At the r²SCAN level, Hf4Sn3B4 [P-6m2] shows a V/N of 16 Å^3/atom.
At the r²SCAN level, CuIn4 [Im-3m] shows a V/N of 24 Å^3/atom.
At the r²SCAN level, ZnBe4S5 [Imm2] shows a V/N of 15 Å^3/atom.
Experiment gives NbO(PO4) (P4/n) a volume of 11.97 Å³/atom (298 K, diffraction). At the r²SCAN level, NbO(PO4) [Cc] shows a V/N of 13 Å^3/atom.
At the r²SCAN+rVV10 level, SrLaHg2As3 [P21/m] shows a V/N of 27 Å^3/atom.
According to r²SCAN+rVV10, ordered SnI1.5Br0.5 [Pmn21] has a V/N of 37 Å^3/atom.
According to r²SCAN, YFe2SiC [Cmcm] has a V/N of 14 Å^3/atom.
At the r²SCAN level, RbB5C [Pm] shows a V/N of 10 Å^3/atom.
In the lab, Ba2CoWO6 (Fm-3m) shows a volume of 13.30 Å³/atom (diffraction). At the r²SCAN+U level, Ba2CoWO6 [Fm-3m] shows a V/N of 13 Å^3/atom.
At the r²SCAN+rVV10 level, CsAu4Cd4 [P4/mmm] shows a V/N of 23 Å^3/atom.
According to r²SCAN, Mo2Ga3B2 [Cmmm] has a V/N of 12 Å^3/atom.
At the r²SCAN level, Na8(HPO4)(PO4)2 [Pmn21] shows a V/N of 13 Å^3/atom.
At the r²SCAN level, Sr2TaSbO6 [Pc] (treated as non-magnetic) shows a V/N of 15 Å^3/atom.
In the lab, ZrHg3 (Pm-3m) shows a volume of 20.79 Å³/atom (diffraction). According to r²SCAN+rVV10, ZrHg3 [Pm-3m] has a V/N of 21 Å^3/atom.
When Li3BN2 (P42/mnm) is measured, the volume is 9.45 Å³/atom (diffraction). At the r²SCAN+rVV10 level, Li3BN2 [C2/m] shows a V/N of 9 Å^3/atom.
At the r²SCAN level, TiTa4C5 [I4/mmm] shows a V/N of 11 Å^3/atom.
According to HSE06, AuCrTeSe [R3m] has a V/N of 26 Å^3/atom.
At the PBE0 level, RbK3Nb3SbO12 [R-3m] shows a V/N of 15 Å^3/atom.
At the r²SCAN level, Rb2BiH [Pnma] shows a V/N of 38 Å^3/atom.
At the r²SCAN level, PbZnGeSe4 [I222] shows a V/N of 27 Å^3/atom.
At the r²SCAN+rVV10 level, AgMgScI6 [R3] shows a V/N of 35 Å^3/atom.
According to r²SCAN, PdInSn [Pnma] has a V/N of 22 Å^3/atom.
According to r²SCAN, LiRuCuSi [F-43m] has a V/N of 12 Å^3/atom.
At the r²SCAN+D4 level, TaIO2F4 [C2] shows a V/N of 16 Å^3/atom.
At the r²SCAN+rVV10 level, YGaS3 [R3m] shows a V/N of 23 Å^3/atom.
According to r²SCAN, BaVO3F [Pnma] has a V/N of 14 Å^3/atom.
Experiment gives NbN (Fm-3m) a volume of 10.50 Å³/atom (diffraction). At the r²SCAN level, NbN [P-62m] shows a V/N of 11 Å^3/atom.
At the r²SCAN+rVV10 level, Cs2NiSe4 [C2/m] shows a V/N of 32 Å^3/atom.
At the r²SCAN+rVV10 level, HgScI5 [I-4] shows a V/N of 37 Å^3/atom.
Experiment gives CsAgCl2 (Cmcm) a volume of 29.84 Å³/atom (diffraction). At the r²SCAN+rVV10 level, CsAgCl2 [I-4m2] shows a V/N of 30 Å^3/atom.
According to r²SCAN+D4, GaF2 [Pc] has a V/N of 15 Å^3/atom.
When PdAsS (P213) is measured, the volume is 17.56 Å³/atom (diffraction). According to r²SCAN, PdAsS [P213] has a V/N of 18 Å^3/atom.